DFT results

Compound & Space group & System & Method & Remark & Result & experiment \\
\hline
Mg4Zn4S5Se3 & R3m & -3% biaxial strain in the (0001) plane & DFT-PBEsol & - & direction-averaged hole mass m$_{h}$ (harmonic mean) 0.539 m0; E(ε) − E(0) 15.14 meV atom⁻¹; mean in-plane stress (negative in compression) -3.712 GPa & - \\
hexagonal manganese telluride (MnTe) & P6$_{3}$/mmc, #194 & under biaxial strain of -0.5% in the (0001) plane & DFT-PBEsol & doubtful & length of lattice vector c 6.214 angstrom & unstrained MnTe (NiAs type, P63/mmc): a = 4.12, c = 6.69 Å \\
In2GaP2As & P3m1 & +3% biaxial strain in the (10-10) plane & DFT-PBEsol & - & length of lattice vector c 10.41 angstrom; crystal density 4.739 g/cm^3; average distance from each atom to its closest neighbor 2.512 angstrom; shortest As nearest-neighbour distance 2.496 angstrom; distance from As to its farthest first-shell neighbor 2.605 angstrom; strain along the (10$\bar{1}$0) plane normal -2.099 % & - \\
Mn6AuAlC2 & P4/mmm & on the lattice of Mn6CuAlC2 & DFT-PBEsol & - & electronic DOS in a window of about ±0.2 eV centered on the Fermi energy 0.657 states/eV per atom; spin polarization near E$_{F}$ -9.32 %; maximum spin magnetic moment on a single atom 2.436 Bohr magnetons & - \\
tetragonal WCoSi$_{4}$ (tungsten cobalt silicide) & P4/mmm, #123 & - & DFT-PBE & - & formation energy from the elements -0.2 eV atom⁻¹ & - \\
trigonal CHf$_{3}$N$_{2}$ & P$\bar{3}$m1, #164 & (0001)-plane biaxial strain: +1.6%, cell clamped out of plane & DFT-PBEsol & - & theoretical energy band gap 0.0 eV & - \\
Hf3TiO8 & P2/m & - & MACE-MPA-0 (machine-learned potential) & - & average volume per atom 12 Å^3/atom & - \\
trigonal NbS$_{2}$Te$_{2}$W & P3m1, #156 & +1% strain along the [1$\bar{1}$00] axis, no transverse cell relaxation & DFT (LDA) & - & electronic DOS in a window of about ±0.2 eV centered on the Fermi energy 0.646 states/eV per atom & - \\
GaIn$_{2}$Sb$_{3}$Te$_{9}$ & - & 2D form & DFT-PBEsol & doubtful & E$_{vac}$ − E$_{CBM}$ 4.7 eV & - \\
HfZrSi4 & Pmma & -0.5% biaxial strain in the (010) plane & PET-OMAD-S (machine-learned potential) & - & average volume per atom 16 Å^3/atom & - \\
orthorhombic ScPb$_{2}$NbO$_{6}$ (scandium lead niobium oxide) & Amm2, #38 & - & r2SCAN0 & - & theoretical energy band gap 4.9 eV & ScPb2NbO6 (alloy, Pm-3m): band gap = 3.2 eV (optical absorption edge) \\
orthorhombic GeO$_{6}$Si$_{2}$ & C222, #21 & - & DFT-PBE & - & electron effective mass m* 0.54 m0 & - \\
hexagonal BGaNSb & P$\bar{6}$m2, #187 & - & DFT-PBEsol & doubtful: it includes the strain energy of another functional's geometry & formation energy from the elements 0.6 eV atom⁻¹ & - \\
C15 ZrMn2 & Fd-3m & - & DFT-PBE & - & electronic DOS in a window of about ±0.2 eV centered on the Fermi energy 1.078 states/eV per atom; spin polarization near E$_{F}$ 41.83 %; maximum spin magnetic moment on a single atom 0.926 Bohr magnetons & - \\
tetragonal intermetallic RuNiAl$_{2}$ & P4/mmm, #123 & under biaxial strain of -1% in the (110) plane & DFT-PBEsol & - & unit-cell edge length a 2.965 angstrom; length of lattice vector c 5.616 angstrom; crystal density 7.189 g/cm^3; average distance from each atom to its closest neighbor 2.507 angstrom; shortest Al nearest-neighbour distance 2.505 angstrom; distance from Al to its farthest first-shell neighbor 2.965 angstrom & - \\
trigonal PbSi$_{5}$ (lead silicide) & P3m1, #156 & - & DFT (LDA) & - & average volume per atom 22 Å^3/atom & - \\
trigonal InGaAlN$_{3}$ (indium gallium aluminum nitride) & P3m1, #156 & - & rSCAN & - & average volume per atom 12 Å^3/atom & - \\
hexagonal arsenic monosulfide (AsS) & P6$_{3}$mc, #186 & - & r2SCAN+D3(BJ) & - & average volume per atom 24 Å^3/atom & AsS (P21/c): volume = 24.95 Å³/atom (293 K, diffraction) \\
orthorhombic NaSrTa$_{2}$O$_{6}$ (sodium strontium tantalum oxide) & Cmmm, #65 & under biaxial strain of -2% in the (001) plane & DFT-PBEsol & - & average volume per atom 12 Å^3/atom & - \\
Fe3CoMn3 & Cm & -1% biaxial strain in the (100) plane & DFT-PBEsol & doubtful & distance from Mn to its farthest first-shell neighbor 2.448 angstrom; strain along the (100) plane normal 1.001 % & - \\
trigonal Al$_{3}$As$_{2}$P & P3m1, #156 & - & DFT-PBE & - & crystal density 3.202 g/cm^3; average distance from each atom to its closest neighbor 2.431 angstrom; unit-cell edge length a 4.000 angstrom; length of lattice vector c 9.798 angstrom; average Al-site bond length (4 nearest neighbors) 2.450 angstrom & - \\
hexagonal intermetallic CoAg & P6$_{3}$/mmc, #194 & with the lattice vectors of CoPd & DFT-PBEsol & - & electronic DOS in a window of about ±0.2 eV centered on the Fermi energy 1.138 states/eV per atom; avg. Fermi velocity v$_{F}$ 2.955 10⁵ m/s; spin polarization near E$_{F}$ -74.36 %; maximum spin magnetic moment on a single atom 1.662 Bohr magnetons & - \\
In2Al4N5P & P3m1 & +1% biaxial strain in the (0001) plane & PET-MAD-S 1.6 (machine-learned potential) & - & average volume per atom 14 Å^3/atom & - \\
NiAs-type chromium antimonide & P6$_{3}$/mmc, #194 & relaxed from Pnma & DFT-PBE & - & formation energy from the elements 0.1 eV atom⁻¹ & formation enthalpy = -6 kJ/mol (give or take 0.028, at 298 K, by direct synthesis calorimetry) \\